Q: What does r²SCAN give for Ta2Co3Rh3 in Im-3m?
A: The bulk elastic modulus is 245 GPa.

Q: What does GGA-PBEsol give for Zr2NbCTe in Cmcm?
A: The bulk elastic modulus is 148 GPa.

Q: What does r2SCAN+rVV10 give for K2Pt3Ge4 in I4/mmm?
A: The bulk elastic modulus is 55 GPa.

Task: estimate the r2SCAN+rVV10 result for SnF2·H2O in Cm.
Answer: bulk elastic modulus 22 GPa

Task: estimate the r²SCAN result for Ni2CoSi in P4/mmm.
Answer: bulk elastic modulus 232 GPa

Q: What does r²SCAN give for Lu3Ti13C8 in R-3m?
A: The bulk elastic modulus is 126 GPa.

Task: estimate the GGA-PBEsol result for W2Os3Ir3 in P2_1/m.
Answer: bulk elastic modulus 391 GPa

Task: estimate the r2SCAN+rVV10 result for Sc5GeNb18S36 in P312.
Answer: bulk elastic modulus 91 GPa

Experimentally, BaWO4 (I41/a) has a bulk modulus of 52 GPa (scheelite, 300 K, powder x-ray diffraction under pressure).
Q: What does r²SCAN give for scheelite-type barium tungstate in I4_1/a?
A: The bulk elastic modulus is 63 GPa.

Q: What does r²SCAN give for Ti7Nb2N9 in R-3m?
A: The bulk elastic modulus is 304 GPa.

Task: estimate the r²SCAN result for Ru2ZnAl2 in I4mm.
Answer: bulk elastic modulus 185 GPa

Q: What does r2SCAN+rVV10 give for Ti5Fe2Ru8Sn2Si3 in I4/mmm?
A: The bulk elastic modulus is 229 GPa.